Calculations on the ThWSi2 (010) surface in Pnma with DFT (LDA) yield a work function φ of 3.89 eV.
With RPBE, we obtain for the (110) surface of Ta3Ge in P42/n a DFT-RPBE adsorption energy E_ads of H of -0.77 eV, a DFT-RPBE adsorption energy E_ads of N of -1.53 eV and a ΔE_H* − ΔE_N* (RPBE) of 0.76 eV.
With hybrid DFT (HSE06), we obtain for PdGeTe4 in P2/m a calculated energy gap of 0.00 eV.
Calculations on Fe on the Ti site in PZT 60/40 in Cm with the study of a defect (r2SCAN, against HSE06's band edges) yield a defect formation energy at mid-gap under the most favorable growth conditions of -0.02 eV.
With DFT (r2SCAN), we obtain for La2TiO5 in Pnma an average volume per atom of 15.5 Å³ per atom. In experiments on it, the volume is 15.32 Å³/atom (diffraction).
With DFT (r2SCAN), we obtain for the Cs2PtAs2 (100) surface in Cmcm a VBM depth below vacuum (semi-local functional) of 2.54 eV and a χ (semilocal DFT) of 1.45 eV.
Calculations on the Ti4SnC3 (10-12) surface in P63/mmc with r2SCAN+rVV10 yield a work function φ of 3.61 eV.
Calculations on Bi2InSe4 in R-3m (element: Bi) with DFT (r2SCAN) yield a mean screening shift of the Bi 4f7/2 core level of -0.09 eV.